Crystal	Symmetry	System	Functional	Calculated band gap E$_g$ [eV]	lab value
Cs$_2$F$_6$Si	Fm-3m	2.5 GPa	HSE06@PBE	9.95	-
VSeO4	P21/c	spins alternating (010) planes	PBE0	4.15	-
HfSn3S8	R-3m	-	PBE0@PBE	2.22	-
F$_3$MoN$_3$W	Cm	-	MS2	0.00	-
double perovskite Ba$_2$NiO$_6$W	-	shear strain of +6.75% between the [110] and [001] directions	DFT (PBEsol)	0.80	unstrained Ba2NiO6W (Fm-3m): band gap 3.2 eV (powder, UV-visible diffuse reflectance)
Al$_2$GaN$_4$Y	P2/m	cell parameters taken from YScAl$_2$N$_4$	DFT (PBE)	0.60	-
MgO$_3$Zn$_2$	Cm	-	HSE06@PBE	3.39	MgO3Zn2 (alloy, P63mc): band gap 3.99 eV (film, optical transmission)
cubic N$_4$Si$_3$	-	-	HSE03	4.49	band gap 5.05 eV (γ, spinel)
CdHf$_2$MgO$_6$	R3	shear strain of +1.12% between the [0001] and [11-20] directions	DFT (PBEsol)	3.57	-
K$_4$P$_2$Zn	R-3m	+1% (0001) biaxial strain, out-of-plane dimension fixed	revPBE	1.04	-
HfSnSe2Te2	-	sheet, -3% biaxial strain in its plane	RPBE	0.00	-
Ca3In2As4	Pnnm	-1.5% biaxial strain in the (010) plane	HSEsol	0.87	-